Computed values

CoPSe3 in R-3; r2SCAN+rVV10; mass density 5.403 g/cc; average nearest-neighbor distance 2.326 Å; cell length a 6.164 Å; unit-cell edge length c 18.32 Å; average nearest-neighbor distance at the 6-coordinate Co site 2.397 Å
RuCoNiSi₆ in No. 156; PBE; mean density of states in a window of roughly ±0.2 eV centred on EF 0.366 states/eV per atom
Cd₂SeS in No. 31, +1.5% (001) biaxial strain; PBEsol; computed Eg 0.5 eV
Ca₂AuAgSb₄ in No. 115; r²SCAN; average volume per atom 25 Å3/atom
TiO2 in Fd-3m; SevenNet-0 (machine-learned potential); average volume per atom 25 Å3/atom [experiment: TiO2 (P42/mnm): volume = 10.40 Å³/atom (diffraction)]
AuBiO₂ in No. 99; optB88-vdW (remark: doubtful); mean density of states in a window of roughly ±0.2 eV centred on EF 0.147 states/eV per atom
Mn₂Au₃Ni₃ in No. 115, lattice parameters set to Mn₂Pd₃Ni₃ values; LDA (remark: doubtful); mean density of states in a window of roughly ±0.2 eV centred on EF 0.240 states/eV per atom; spin polarisation of the electronic states near the Fermi level 38.21 %
Ba₂AsSbS₆ in No. 225; PW91; mean density of states in a window of roughly ±0.2 eV centred on EF 0.448 states/eV per atom
Ta3Hg in Pm-3m; RPBE; average volume per atom 19 Å3/atom
CaPdCdGa₂ in No. 129; rSCAN (remark: doubtful); mean density of states in a window of roughly ±0.2 eV centred on EF 0.405 states/eV per atom
HfZr₂S₆ in No. 164, ε_biax = -4.5% in the (0001) plane, all other strains zero; PBEsol; average nearest-neighbor distance 2.517 Å; d_min(Zr–first shell) 2.519 Å; d_max from Zr to its first coordination shell 2.615 Å
zinc-blende SnGe, uniaxial strain ε = -1% along [111]; PBE; computed Eg 0.0 eV